formula & space group & case & method & remark & energy of formation [eV/atom] & experiment \\
\hline
NbZrTi2Ge2Si6 & C222, no. 21 & - & PET-MAD-S 1.6 (machine-learned potential) & - & -0.48 & - \\
alpha-Ga2O3 & - & - & WC & doubtful: it includes the strain energy of another functional's geometry & -1.89 & Ga2O3 (C2/m): formation enthalpy -1089 kJ/mol (298.15 K) \\
Nb2Hf4C3N3 & Pm, no. 6 & - & PET-OMat-S (machine-learned potential) & - & -1.29 & - \\
ordered Sn0.25Si0.25Ge0.5 & P3m1, no. 156 & - & DFT-PBEsol & - & 0.09 & - \\
CoRh & Amm2, no. 38 & - & DFT-PBE & doubtful: it includes the strain energy of another functional's geometry & 0.09 & - \\
MgBaNa2PNO8 & P3, no. 143 & - & MACE-MPA-0+D3(BJ) (machine-learned potential) & - & -2.11 & - \\
Mn3Mg2LiO8 & R3m, no. 160 & - & DFT-PBE & doubtful: it includes the strain energy of another functional's geometry & -2.14 & - \\
LuScO3 & C2/m, no. 12 & - & PW91 & doubtful: it includes the strain energy of another functional's geometry & -3.62 & - \\
Al2Ga2Sb3As & P3m1, no. 156 & - & DFT-r2SCAN & doubtful: it includes the strain energy of another functional's geometry & -0.28 & - \\
Au2WS4 & P-42m & sheet, 1 layer & PBE+D3(BJ) & - & -0.11 & - \\
L12 FePd3 & Pm-3m, no. 221 & - & SevenNet-l3i5 (machine-learned potential) & - & -0.13 & formation enthalpy -63.99 kJ/mol (high-temperature direct synthesis calorimetry) \\
NbV3O8 & Pmm2 & - & DFT-r2SCAN & doubtful: it includes the strain energy of another functional's geometry & -2.60 & - \\